Computed values

When SmPt2B (P6222) is calculated with PBE, the E$_{f}$ is -1.0 eV/atom.
When FeO(OH) (Pm) is calculated with r2SCAN+rVV10, the E$_{f}$ is -1.4 eV/atom. Experiment gives FeO(OH) (goethite, Pnma) a formation enthalpy of -558.98 kJ/mol (298 K).
We ran HSE06 on RbAuF$_{4}$ (I4/mcm) and found that its E$_{f}$ is -1.8 eV/atom.
When SrMn3O6 (R3) is calculated with r2SCAN, the E$_{f}$ is -2.3 eV/atom.
When tetragonal YOCl is calculated with HSE06, the theoretical E$_{g}$ (direct) is 6.41 eV.
We ran r2SCAN+U fit to orders, mean field on VTcF$_{6}$ (R-3) (transition: Curie) and found that its MFA Curie temperature from a fit to different magnetic orderings is 435 K.
We ran r2SCAN+U on MnCrO4 (Pca21) and found that its volume per atom is 10 Å3/atom. In the lab, MnCrO4 (Cmcm) shows a volume of 12.84 Å³/atom (298 K, diffraction).
We ran r2SCAN on PtBeSi (F-43m) and found that its density is 8.99 g/cc, its cohesive energy E$_{c}$ is 5.23 eV/atom and its electronic DOS g(E$_{F}$) is 0.37 per eV per atom.
When PdSb$_{2}$F$_{12}$ (R-3) is calculated with r2SCAN+rVV10, the volume per atom is 13 Å3/atom.
We ran PBEsol, harmonic on RbCdSb (P6$_{3}$/mmc) (element: Rb) and found that its minimum PBEsol ω$_{opt}$ at Γ (< 0 if imaginary) is 32 cm⁻¹, its GGA-PBEsol frequency of the top Gamma-point phonon excluding the LO shift is 164 cm⁻¹, its PBEsol-calculated frequency of the lowest-lying cell-doubling phonon (negative for an unstable mode) is 21 cm⁻¹, its PBEsol frequency of the most unstable phonon mode (negative, or 0 if no mode is unstable) is 0 cm⁻¹, its highest phonon frequency calculated with PBEsol is 172 cm⁻¹ and its mean vibrational frequency calculated with the PBEsol functional is 83 cm⁻¹.
We ran r2SCAN+U on Sr4Ni2V2O11 (R-3m) and found that its volume per atom is 13 Å3/atom.
When KCaP (P6$_{3}$/mmc) is calculated with r2SCAN, the E$_{f}$ is -0.9 eV/atom.
When RbAuTiTe$_{3}$ (P2$_{1}$/m) is calculated with r2SCAN+rVV10, the modulus of rigidity is 16 GPa and the elastic modulus is 41 GPa.
We ran r2SCAN on EuRh$_{2}$As$_{2}$ (I4/mmm) and found that its E$_{f}$ is -0.9 eV/atom.
We ran r2SCAN on NaTlF4 (I41/amd) and found that its static dielectric constant κ is 8.
We ran r2SCAN on NaBS$_{2}$O$_{8}$ (P1) and found that its density is 2.73 g/cc, its energy relative to competing phases is 35 meV atom⁻¹ and its cohesive energy E$_{c}$ is 4.72 eV/atom.
When Cs3PdAu (Pnma) is calculated with PBE, the theoretical energy band gap is 0.3 eV.
When Ba15Ni2P2 (Immm) is calculated with r2SCAN, the magnetic moment is 0.0 μB per atom.
We ran r2SCAN on TiTaO$_{4}$ (I-4m2) (remark: the magnetic order is undecided) and found that its magnetic moment is 0.1 μB per atom.
When B2 MnNi (Pm-3m) (transition: Curie) is calculated with r2SCAN linear response, the MFA Curie temperature from linear-response J$_{ij}$ is 1154 K, the paramagnetic Curie temperature θ$_{p}$ from linear-response theory is 1154 K, the magnon bandwidth from linear-response theory is 151 meV and the linear-response spin-wave stiffness constant is 382 meV Å².
When beta-CrO(OH) (Pmn2$_{1}$) is calculated with PBE, the E$_{f}$ is -1.6 eV/atom. In experiments on Cr2O3(H2O) (phase not stated), the formation enthalpy is -360 kcal/mol (298 K).
We ran HSE06 on Y$_{2}$MgHfS$_{6}$ (P2$_{1}$/c) and found that its theoretical energy band gap is 2.7 eV.
When Ti$_{2}$TcNi (Fm-3m) is calculated with r2SCAN, the density is 7.44 g/cc, the energy relative to competing phases is 17 meV atom⁻¹, the cohesive energy E$_{c}$ is 5.57 eV/atom and the electronic DOS g(E$_{F}$) is 0.76 per eV per atom.
When BaSr$_{2}$Bi$_{2}$ (P-3m1) is calculated with HSE06, the theoretical E$_{g}$ (direct) is 1.34 eV.